crystal, space group, case, theory, remark, result, measured
V₂CO, "P-6m2, #187", -, WC, -, electronic DOS in a window of about ±0.2 eV centered on the Fermi energy 0.411 states/eV per atom; Fermi velocity averaged over the Fermi surface 2.563 10⁵ m/s, -
PtRhW₆, "P4/mmm, #123", -2% biaxial strain in the (001) plane, LAK, -, electronic DOS in a window of about ±0.2 eV centered on the Fermi energy 0.784 states/eV per atom, -
Ni₂Pt₃CoSi₃, "P3m1, #156", -, DFT-LDA, -, electronic DOS in a window of about ±0.2 eV centered on the Fermi energy 0.455 states/eV per atom, -
Fe₃Mn, "Cmmm, #65", -, RPBE, -, electronic DOS in a window of about ±0.2 eV centered on the Fermi energy 1.004 states/eV per atom; Fermi velocity averaged over the Fermi surface 3.021 10⁵ m/s; spin polarisation near the Fermi level 46.15 %; largest on-site spin moment 2.292 μ_B, -
VNbC2, P4/mmm, -, DFT (PBE), -, electronic DOS in a window of about ±0.2 eV centered on the Fermi energy 0.527 states/eV per atom; Fermi velocity averaged over the Fermi surface 4.993 10⁵ m/s, -
Nb₃TaAs₂P₂, "Pmm2, #25", -, r²SCAN+rVV10, -, electronic DOS in a window of about ±0.2 eV centered on the Fermi energy 0.155 states/eV per atom, -
RuHfBa₂O₆, "Fm-3m, #225", +1.5% uniaxial strain along [001], DFT (r2SCAN), -, electronic DOS in a window of about ±0.2 eV centered on the Fermi energy 0.289 states/eV per atom; spin polarisation near the Fermi level -100 %; largest on-site spin moment 1.431 μ_B; E(ε) − E(0) 2.626 meV atom⁻¹; longitudinal stress in uniaxial tension (+) or compression (−) 4.125 GPa, -
Ta₂Ni, "Fm-3m, #225", -, DFT (PBE), -, electronic DOS in a window of about ±0.2 eV centered on the Fermi energy 1.179 states/eV per atom, -
MgCaGe₂Si₂, "R3m, #160", -3% uniaxial strain along [1-100], DFT (r2SCAN), -, electronic DOS in a window of about ±0.2 eV centered on the Fermi energy 0.160 states/eV per atom, -
Fe, Fm-3m, -, rSCAN, doubtful, electronic DOS in a window of about ±0.2 eV centered on the Fermi energy 1.547 states/eV per atom; Fermi velocity averaged over the Fermi surface 3.895 10⁵ m/s, -
ZrHfCo₄Si₄, "Cmmm, #65", at 2.5 GPa, DFT (PBE), -, electronic DOS in a window of about ±0.2 eV centered on the Fermi energy 0.522 states/eV per atom, -
BaSi₂, "P6/mmm, #191", -0.5% uniaxial strain along [1-100], DFT (PBEsol), -, electronic DOS in a window of about ±0.2 eV centered on the Fermi energy 0.562 states/eV per atom; E(ε) − E(0) 0.039 meV atom⁻¹; longitudinal stress in uniaxial tension (+) or compression (−) -0.114 GPa, -
TaCo2, Fd-3m, +1% biaxial strain in the (111) plane, DFT (PBEsol), -, electronic DOS in a window of about ±0.2 eV centered on the Fermi energy 1.366 states/eV per atom; spin polarisation near the Fermi level -21.53 %; largest on-site spin moment 0.431 μ_B; E(ε) − E(0) 3.315 meV atom⁻¹, -
NbMoN, "P3m1, #156", -, DFT (PBEsol), -, electronic DOS in a window of about ±0.2 eV centered on the Fermi energy 0.610 states/eV per atom; Fermi velocity averaged over the Fermi surface 5.496 10⁵ m/s, -
GaTlCo₄Fe₂, "R-3m, #166", -, DFT (r2SCAN), doubtful, electronic DOS in a window of about ±0.2 eV centered on the Fermi energy 0.555 states/eV per atom; spin polarisation near the Fermi level -38.72 %, -
MoN, "P6₃/mmc, #194", +1.6% biaxial strain in the (0001) plane, DFT (r2SCAN), -, electronic DOS in a window of about ±0.2 eV centered on the Fermi energy 0.386 states/eV per atom, -
Ti₂CN, "Pmm2, #25", +1.6% uniaxial strain along [010], DFT (PBEsol), -, electronic DOS in a window of about ±0.2 eV centered on the Fermi energy 0.751 states/eV per atom; Fermi velocity averaged over the Fermi surface 2.271 10⁵ m/s; E(ε) − E(0) 3.219 meV atom⁻¹; longitudinal stress in uniaxial tension (+) or compression (−) 6.200 GPa, -
PdCo, "P-6m2, #187", +2.4% uniaxial strain along [11-20], DFT-LDA, -, electronic DOS in a window of about ±0.2 eV centered on the Fermi energy 1.076 states/eV per atom; Fermi velocity averaged over the Fermi surface 3.154 10⁵ m/s; spin polarisation near the Fermi level -73.69 %; largest on-site spin moment 1.893 μ_B, "unstrained PdCo (alloy, Fm-3m): ordered moment = 2 μB (for Co, neutron diffuse scattering)"
SnInAg₆, "P4/mmm, #123", +1.5% biaxial strain in the (001) plane, DFT (PBE), doubtful, electronic DOS in a window of about ±0.2 eV centered on the Fermi energy 0.327 states/eV per atom; E(ε) − E(0) 0.588 meV atom⁻¹, -
TaSSe, -, isolated sheet, DFT (PBEsol), -, electronic DOS in a window of about ±0.2 eV centered on the Fermi energy 0.804 states/eV per atom; average two-dimensional elastic modulus E_2D 100.1 N/m, -
TaW4Nb3, Cmmm, -, DFT (PBEsol), -, electronic DOS in a window of about ±0.2 eV centered on the Fermi energy 0.663 states/eV per atom, -
ZnSiP2, P3m1, -, rVV10, -, electronic DOS in a window of about ±0.2 eV centered on the Fermi energy 0.215 states/eV per atom; Fermi velocity averaged over the Fermi surface 3.359 10⁵ m/s, -
TaTiCN, "R3m, #160", -, revTPSS, -, electronic DOS in a window of about ±0.2 eV centered on the Fermi energy 0.329 states/eV per atom; Fermi velocity averaged over the Fermi surface 6.780 10⁵ m/s, -
NbTiSi₄, "F222, #22", -1.6% uniaxial strain along [100], DFT (PBE), -, electronic DOS in a window of about ±0.2 eV centered on the Fermi energy 0.273 states/eV per atom; E(ε) − E(0) 3.982 meV atom⁻¹; longitudinal stress in uniaxial tension (+) or compression (−) -5.654 GPa, -
Ta₂Zr, "Fd-3m, #227", -, AM05, -, electronic DOS in a window of about ±0.2 eV centered on the Fermi energy 2.114 states/eV per atom, -
Bi₄CuAu₃, "P2/m, #10", -, DFT (r2SCAN), -, electronic DOS in a window of about ±0.2 eV centered on the Fermi energy 0.391 states/eV per atom, -
white tin (Sn), -, -, DFT (PBE), -, electronic DOS in a window of about ±0.2 eV centered on the Fermi energy 0.506 states/eV per atom; Fermi velocity averaged over the Fermi surface 12.40 10⁵ m/s, -
Ti, "Fm-3m, #225", -, WC, -, electronic DOS in a window of about ±0.2 eV centered on the Fermi energy 1.653 states/eV per atom; Fermi velocity averaged over the Fermi surface 3.561 10⁵ m/s; elastic stiffness coefficient c11 128.6 GPa; elastic stiffness coefficient c12 112.9 GPa; elastic stiffness coefficient c44 62.44 GPa, -
WZrN, "P4/nmm, #129", -, WC+SOC, -, electronic DOS in a window of about ±0.2 eV centered on the Fermi energy 0.910 states/eV per atom, -
SnCa, "Cmcm, #63", -, WC, -, electronic DOS in a window of about ±0.2 eV centered on the Fermi energy 0.480 states/eV per atom, -
Hg₂SeTe, "R-3m, #166", -, DFT (PBEsol), -, electronic DOS in a window of about ±0.2 eV centered on the Fermi energy 0.602 states/eV per atom; Fermi velocity averaged over the Fermi surface 6.333 10⁵ m/s, -
YbPd2Pb2, I4/mmm, at 3 GPa, DFT (PBEsol), -, electronic DOS in a window of about ±0.2 eV centered on the Fermi energy 0.433 states/eV per atom, -